* Ga2AlPTe3 (Cm): M06-2X (remark: doubtful) theoretical min. direct gap 3.035 eV
* Hf4Ag3PdCu4 (Cmmm): HSE theoretical Eg 0.00 eV
* C7H13Cl2N (P2_12_12_1), at 2 GPa: HSE06+D3(BJ) theoretical Eg 6.58 eV
* NiAg7 (I4/mmm): GGA-PBEsol stiffness matrix element C33 155.5 GPa, stiffness matrix element C44 57.37 GPa, νH 0.363, aggregate compressional wave velocity VP 4.103 km/s, speed of sound (shear waves, polycrystal) 1.903 km/s, θD from the mean sound velocity 254.0 K
* ordered Cs1.5Li1.5As (R-3m): MACE-MPA-0 (machine-learned potential) stiffness matrix element C44 9.94 GPa, νH 0.309, aggregate compressional wave velocity VP 2.642 km/s, speed of sound (shear waves, polycrystal) 1.389 km/s, θD from the mean sound velocity 141.8 K
* C36H30S6 (P-1): LDA (remark: doubtful: it includes the strain energy of another functional's geometry) formation enthalpy 0.03 eV/atom
* rock-salt sodium fluoride (Fm-3m), +1.6% biaxial strain in the (001) plane: SevenNet-l3i5 (machine-learned potential) energy difference ΔE with respect to the unstrained lattice 1.831 meV per atom, mean in-plane normal stress in the tension-positive convention 1.357 GPa
* Pb2In2S3Po2 (P-3m1), +0.8% biaxial strain in the (0001) plane: optB88-vdW density of states within about 0.2 eV of the Fermi energy 0.098 states/eV per atom
* Hg2Mg4SeTe5 (P3m1): HSE formation enthalpy -0.83 eV/atom
* Sr2SiH8 (C2/m): HSE (remark: doubtful: it includes the strain energy of another functional's geometry) formation enthalpy -0.25 eV/atom
* Mg2AlSbN4 (Pmn21), -1.5% uniaxial strain along [001]: HSE cell volume per atom 12.4 Å³ per atom
* vanadium(IV) telluride (Pa-3): AM05+SOC largest atomic spin magnetic moment 2.440 μB, maximum absolute site-resolved orbital moment m_orb 0.035 μB
* MgMn2Hg2Te5 (Cm): HSE largest atomic spin magnetic moment 4.507 μB
* NbRu3 (I4/mmm), -1.2% uniaxial strain along [001]: r²SCAN density of states within about 0.2 eV of the Fermi energy 1.030 states/eV per atom, mean Fermi speed 4.564 10⁵ m/s, energy difference ΔE with respect to the unstrained lattice 2.074 meV per atom, σ (uniaxial, tension positive) -3.147 GPa
* WAl2 (I4/mmm): GGA-PBEsol density of states within about 0.2 eV of the Fermi energy 0.789 states/eV per atom, mean Fermi speed 3.816 10⁵ m/s
* Co4N (Pm-3m), at 4 GPa: WC cell volume per atom 9.9 Å³ per atom
* ThSi2-type yttrium disilicide (I4_1/amd), +1% biaxial strain in the (110) plane: MN12-SX theoretical Eg 0.00 eV [measured: unstrained YSi2 (phase not stated): band gap 0 eV (metallic, no gap)]
* copper(II) hexafluorozirconate (P2/c): GGA-PBEsol density of states within about 0.4 eV of the Fermi energy 0.282 states/eV per atom, spin polarization ratio near the Fermi energy -81.23 %, largest atomic spin magnetic moment 0.758 μB, energy relative to the ordered P-1 structure 43.16 meV per atom
* BaAg2SiTeS2Se (P1): HSE theoretical Eg 1.40 eV
* Ta2WMoCo8 (P3m1): SevenNet-l3i5 (machine-learned potential) stiffness matrix element C44 61.29 GPa, νH 0.361, aggregate compressional wave velocity VP 5.355 km/s, speed of sound (shear waves, polycrystal) 2.498 km/s, θD from the mean sound velocity 362.0 K
* Sr3TiSiO7 (I4mm): r²SCAN CBM effective mass 0.62 mₑ
* Ca3HfTiO7 (I4mm), at 4 GPa: r²SCAN theoretical Eg 2.23 eV
* Cd3HgSe4 (Pmm2): r²SCAN CBM effective mass 0.06 mₑ
* Fe3Sn2 (R-3m), -1.5% biaxial strain in the (0001) plane: GGA-PBEsol net spin moment 1.18 μB per atom [measured: Fe3Sn2 (R-3m): net moment 1.26 μB/atom (roughly, at 5 K, by magnetometry, on a single crystal)]